First-principles data

Crystal  Symmetry  Functional  Remark  Atomic volume [Å³ per atom]  lab value
BaIrGe  P213  DFT-r2SCAN  -  25.7  -
S3 Sr2 Y1  P-3m1  DFT-r2SCAN  -  24.9  -
ordered Co2Si0.5Ge0.5  Pmn21  DFT-r2SCAN  doubtful  10.9  -
Al2 O1 Sc6  Fm-3m  DFT-r2SCAN  -  19.1  -
Na1 S1 Se1 Y1  R3m  DFT-r2SCAN  -  24.1  -
Bi1 S2 Sc1  C2/c  r2SCAN-L  -  24.7  -
SnS  P4/nmm  MACE-MPA-0 (machine-learned potential)  doubtful: it relaxed to a cell whose proportions differ from the given one's by over 8%  27.4  SnS (Pnma): volume = 24.19 Å³/atom (diffraction)
In1 Li1 S2  Pna21  DFT-HSE06  -  22.9  volume = 22.43 Å³/atom (diffraction)
B2 VRu  -  DFT-HSE06  doubtful: a missing or small moment may come from starting with too little spin, or none  13.1  volume = 13.50 Å³/atom (diffraction)
Cd5 Hg7 S12  Pm  MACE-MPA-0+D3(BJ) (machine-learned potential)  -  25.8  -
NbAu4Ag  P4/mmm  DFT-r2SCAN  -  17.5  -
Co1 Fe4  Fmmm  MACE-MPA-0 (machine-learned potential)  -  11.8  -
LiCu3ZrSe4  P-43m  SevenNet-0 (machine-learned potential)  -  22.3  -
BiInO3  Pnma  DFT (LDA)  -  13.5  volume = 13.99 Å³/atom (diffraction)
Nb2 S5 Se1 W1  Cm  rVV10  -  20.0  -
Mo1 Ta1 V8  C2/m  MACE-MPA-0 (machine-learned potential)  -  14.1  -